Simulation summary

LDA run on Pd2BaAs2 (P4/mmm), at 3 GPa finished: calculated band gap = 0.00 eV [experimental value: Pd2BaAs2 (P4/mmm) at ambient pressure: band gap 0 eV (a metal, no gap)]
r2SCAN run on copper carbodiimide (CuCN2) (R-3m), -4.5% uniaxial strain along [0001], other dimensions held finished: electronic DOS in a window of about ±0.2 eV centered on the Fermi energy = 0.451 states/eV per atom, mean Fermi velocity ⟨v_F⟩ = 4.160 10⁵ m/s, strain energy = 26.92 meV per atom, σ_uniaxial (tensile > 0) = -19.15 GPa
r2SCAN run on PdAg8 (P-3m1) finished: mass density = 10.52 g/cm^3, mean nearest-neighbour distance = 2.867 angstrom, lattice parameter along the a axis = 2.892 angstrom, cell length c = 21.12 angstrom, avg. NN distance at the Pd site (12 neighbors) = 2.855 angstrom
rSCAN run on rhombohedral selenium (R-3), at 1.5 GPa finished: calculated band gap = 1.46 eV [experimental value: Se (rhombohedral (Se6 rings), R-3) at ambient pressure: band gap 1.9 eV]
PET-OMat-S (machine-learned potential) run on Mn3Pd4In (I4/mmm) (remark: not the ground state) finished: frequency of the lowest Γ-point optical mode (negative values denote imaginary frequencies) = 98.40 cm-1
WC run on beta-CuCNS (R3m) finished: atomic volume = 17.0 Å^3/atom [experimental value: CuCNS (Pbca): volume 16.53 Å³/atom (diffraction)]
r2SCAN+D3(BJ) run on Zr3HfSTe7 (P3m1), at 4.5 GPa finished: atomic volume = 26.5 Å^3/atom
PBEsol run on langasite-type Ca3Al3Si2TaO14 finished: conduction-band effective mass = 1.62 m0
RPA@PBEsol run on VMnFeAl (F-43m) (remark: doubtful: it includes the strain energy of another functional's geometry) finished: ΔE_f = -0.30 eV per atom
PET-OMAD-S (machine-learned potential) run on AlInPSb (Pmc21) finished: atomic volume = 26.8 Å^3/atom
r2SCAN run on Co2W (C2/m), at 6 GPa finished: maximum distance from W to its first-shell neighbors = 2.762 angstrom, ΔV/V_0 = -1.883 %
PBEsol run on GaSc4YN6 (P2/m), +3% uniaxial strain along [100] (remark: doubtful: the gap is so narrow that the bands may be inverted) finished: conduction-band effective mass = 0.18 m0
r2SCAN run on Ag3Mg5 (Cmmm) finished: atomic volume = 18.7 Å^3/atom
SevenNet-l3i5 (machine-learned potential) run on LuCu6Se8 (Fm-3m) finished: atomic volume = 26.5 Å^3/atom
MACE-MPA-0 (machine-learned potential) run on MnCu2SiS3Se (Cm) finished: atomic volume = 19.4 Å^3/atom
SCAN run on IrMoTaV (F-43m) finished: electronic DOS in a window of about ±0.2 eV centered on the Fermi energy = 0.829 states/eV per atom, mean Fermi velocity ⟨v_F⟩ = 3.303 10⁵ m/s